DFT results

ordered HgTe0.5Se0.5 in #156, (1+1) SL
functional: DFT-r2SCAN
density: 7.726 g/cm³
mean distance to the nearest neighbour: 2.726 Å
lattice constant a: 4.515 Å
lattice constant c: 7.398 Å
mean distance from Se to its 4 nearest neighbours: 2.720 Å
mean distance from Te to its 4 nearest neighbours: 2.820 Å

A15 InNb3
functional: DFT-PBEsol
density: 9.011 g/cm³
mean distance to the nearest neighbour: 2.705 Å
lattice constant a: 5.254 Å
mean distance from In to its 12 nearest neighbours: 2.937 Å
lab value: a = 5.303 Å (experimental column of Table I)

LaScAl2O6 in #123, (1+1) SL
functional: DFT-r2SCAN
density: 5.472 g/cm³
mean distance to the nearest neighbour: 1.984 Å
lattice constant a: 3.701 Å
lattice constant c: 7.394 Å
mean distance from La to its 12 nearest neighbours: 2.658 Å
mean distance from Sc to its 12 nearest neighbours: 2.576 Å

ordered MgSn0.5Ge0.5O3 in #6, (2+2) SL
functional: DFT-PBEsol
density: 4.918 g/cm³
mean distance to the nearest neighbour: 1.911 Å
lattice constant a: 5.912 Å
lattice constant b: 3.081 Å
lattice constant c: 12.62 Å
β of the conventional cell: 99.29 °

FeNiB2 in #38
functional: DFT-PBEsol
density: 7.284 g/cm³
mean distance to the nearest neighbour: 1.951 Å
lattice constant a: 2.991 Å
lattice constant b: 2.854 Å
lattice constant c: 7.271 Å
mean distance from Ni to its 7 nearest neighbours: 2.120 Å

Cu2TaNbO6 in R-3, 1 + 1 superlattice
functional: DFT (LDA)
density: 7.720 g/cm³
mean distance to the nearest neighbour: 1.944 Å
lattice constant a: 5.114 Å
lattice constant c: 14.16 Å
mean distance from Nb to its 6 nearest neighbours: 1.991 Å
mean distance from Ta to its 6 nearest neighbours: 1.990 Å

CoRhNi2Cu2 in #25, (1+1) SL
functional: DFT-PBEsol
density: 9.920 g/cm³
mean distance to the nearest neighbour: 2.461 Å
lattice constant a: 2.543 Å
lattice constant b: 3.510 Å
lattice constant c: 7.622 Å
mean distance from Co to its 12 nearest neighbours: 2.490 Å

ordered In0.75Ga0.25As in #160
functional: DFT-PBEsol
density: 5.519 g/cm³
mean distance to the nearest neighbour: 2.565 Å
lattice constant a: 4.232 Å
lattice constant c: 41.55 Å
mean distance from As to its 4 nearest neighbours: 2.594 Å

ordered Ta0.5Nb0.5As0.5P0.5 in #25, (1+1) SL
functional: DFT-PBE
density: 9.389 g/cm³
mean distance to the nearest neighbour: 2.563 Å
lattice constant a: 3.381 Å
lattice constant b: 3.426 Å
lattice constant c: 11.60 Å
mean distance from Nb to its 6 nearest neighbours: 2.587 Å

Mg3Zn3S4Se2 in #146, (1+1) SL
functional: DFT-PBEsol
density: 3.499 g/cm³
mean distance to the nearest neighbour: 2.374 Å
lattice constant a: 6.868 Å
lattice constant c: 19.35 Å
mean distance from Zn to its 4 nearest neighbours: 2.399 Å
mean distance from Mg to its 4 nearest neighbours: 2.453 Å

ordered PdSi0.5Ge0.5 in #26, (1+1) SL
functional: DFT-r2SCAN
density: 8.411 g/cm³
mean distance to the nearest neighbour: 2.463 Å
lattice constant a: 3.497 Å
lattice constant b: 6.214 Å
lattice constant c: 5.697 Å
mean distance from Ge to its 8 nearest neighbours: 2.632 Å

Sc2In2AlGaN6 in #25, (1+1) SL
functional: DFT-PBE
density: 6.118 g/cm³
mean distance to the nearest neighbour: 2.163 Å
lattice constant a: 3.153 Å
lattice constant b: 4.565 Å
lattice constant c: 9.434 Å
mean distance from Al to its 6 nearest neighbours: 2.168 Å

ordered Ba0.5Sr0.5ZrO3 in #123
functional: DFT-PBEsol
density: 5.841 g/cm³
lattice constant a: 4.152 Å
mean distance from Zr to its 6 nearest neighbours: 2.076 Å

PdPtGeSi in Pmn21, 2 + 2 superlattice
functional: DFT-PBEsol
density: 10.87 g/cm³
mean distance to the nearest neighbour: 2.458 Å
lattice constant a: 3.577 Å
lattice constant b: 11.36 Å
lattice constant c: 6.050 Å
mean distance from Pt to its 10 nearest neighbours: 2.700 Å

NaAgO in #111, (2+2) SL
functional: DFT-r2SCAN
density: 4.282 g/cm³
mean distance to the nearest neighbour: 2.086 Å
lattice constant a: 4.907 Å
lattice constant c: 9.461 Å
mean distance from Ag to its 2 nearest neighbours: 2.063 Å
mean distance from Na to its 2 nearest neighbours: 2.158 Å

ordered Al0.5Ga0.5As in #156, (3+3) SL
functional: DFT-PBEsol
density: 4.489 g/cm³
mean distance to the nearest neighbour: 2.453 Å
lattice constant a: 3.999 Å
lattice constant c: 19.75 Å
mean distance from Ga to its 4 nearest neighbours: 2.455 Å
mean distance from Al to its 4 nearest neighbours: 2.457 Å

Be2YNbGe2 in #164
functional: DFT-PBE
density: 6.102 g/cm³
mean distance to the nearest neighbour: 2.410 Å
lattice constant a: 3.795 Å
lattice constant c: 7.529 Å
mean distance from Ge to its 3 nearest neighbours: 2.201 Å

Pt3Sn2TeS in R3m
functional: DFT-PBE
density: 10.36 g/cm³
mean distance to the nearest neighbour: 2.517 Å
lattice constant a: 6.239 Å
lattice constant c: 14.01 Å
mean distance from Sn to its 6 nearest neighbours: 3.020 Å

PbSiSnGe in #6, (1+1) SL
functional: DFT-PBEsol
density: 6.105 g/cm³
mean distance to the nearest neighbour: 2.561 Å
lattice constant a: 7.501 Å
lattice constant b: 4.282 Å
lattice constant c: 7.654 Å
β of the conventional cell: 109.3 °

anatase HfO2 in I41/amd
functional: DFT (LDA)
density: 8.632 g/cm³
mean distance to the nearest neighbour: 2.034 Å
lattice constant a: 3.946 Å
lattice constant c: 10.40 Å
mean distance from Hf to its 6 nearest neighbours: 2.058 Å
lab value: HfO2 (phase not stated): density 10.1 g/cm³

YInN2 in R-3m
functional: DFT (LDA)
density: 7.383 g/cm³
mean distance to the nearest neighbour: 2.351 Å
lattice constant a: 3.380 Å
lattice constant c: 15.80 Å
mean distance from In to its 6 nearest neighbours: 2.349 Å

HfZrS2TeSe in P3m1, 2 + 2 superlattice
functional: PBE+D3(BJ)
density: 6.248 g/cm³
mean distance to the nearest neighbour: 2.623 Å
lattice constant a: 3.698 Å

tungsten sulfoselenide (WSeS) in #187, (4+4) SL
functional: PBE+D3(BJ)
density: 8.771 g/cm³
mean distance to the nearest neighbour: 2.462 Å
lattice constant a: 3.215 Å
lattice constant c: 24.95 Å
mean distance from Se to its 3 nearest neighbours: 2.526 Å
mean distance from S to its 3 nearest neighbours: 2.416 Å

FePdNiPt in #123, (2+2) SL
functional: DFT-PBEsol
density: 13.17 g/cm³
mean distance to the nearest neighbour: 2.592 Å
lattice constant a: 3.781 Å
lattice constant c: 14.68 Å
mean distance from Ni to its 12 nearest neighbours: 2.588 Å
mean distance from Pt to its 12 nearest neighbours: 2.710 Å

MnCo3 in #221
functional: DFT-PBEsol
remark: doubtful
density: 9.673 g/cm³
mean distance to the nearest neighbour: 2.414 Å
lattice constant a: 3.414 Å
mean distance from Mn to its 12 nearest neighbours: 2.414 Å

Ag2YInTe4 in #82, (1+1) SL
functional: DFT (LDA)
density: 5.871 g/cm³
mean distance to the nearest neighbour: 2.745 Å
lattice constant a: 6.356 Å
lattice constant c: 13.02 Å
mean distance from In to its 4 nearest neighbours: 2.770 Å
mean distance from Y to its 4 nearest neighbours: 2.904 Å

ZrTi2VSi2Ge2 in #25, (1+1) SL
functional: DFT-PBEsol
density: 5.978 g/cm³
mean distance to the nearest neighbour: 2.561 Å
lattice constant a: 3.637 Å
lattice constant b: 4.445 Å
lattice constant c: 7.548 Å
mean distance from Si to its 12 nearest neighbours: 2.771 Å

ordered Sn0.5Ge0.5S0.25Se0.5Te0.25 in #6, (4+4) SL
functional: rev-vdW-DF2
density: 5.529 g/cm³
mean distance to the nearest neighbour: 2.659 Å
lattice constant a: 4.581 Å
lattice constant b: 4.052 Å
lattice constant c: 22.66 Å
β of the conventional cell: 90.24 °

Li4ZnFeO4 in #164, (2+2) SL
functional: DFT-PBEsol
density: 4.117 g/cm³
mean distance to the nearest neighbour: 1.951 Å
lattice constant a: 3.100 Å
lattice constant c: 20.64 Å
mean distance from Fe to its 6 nearest neighbours: 2.184 Å
mean distance from Zn to its 6 nearest neighbours: 2.172 Å

In2GaAlAs4 in Cm
functional: DFT-PBEsol
density: 5.117 g/cm³
mean distance to the nearest neighbour: 2.497 Å
lattice constant a: 13.80 Å
lattice constant b: 4.158 Å
lattice constant c: 7.190 Å
β of the conventional cell: 100.1 °

ordered GaAs0.5P0.5 in #11, (2+2) SL
functional: DFT-PBE
density: 4.525 g/cm³
mean distance to the nearest neighbour: 2.392 Å
lattice constant a: 8.024 Å
lattice constant b: 3.978 Å
lattice constant c: 11.28 Å
β of the conventional cell: 90.66 °

CrSiMo2N4 in P-6m2, 1 + 1 superlattice
functional: DFT-PBEsol
density: 7.667 g/cm³
mean distance to the nearest neighbour: 2.034 Å
lattice constant a: 2.730 Å
lattice constant c: 11.01 Å
mean distance from Cr to its 6 nearest neighbours: 2.018 Å
mean distance from Si to its 6 nearest neighbours: 1.980 Å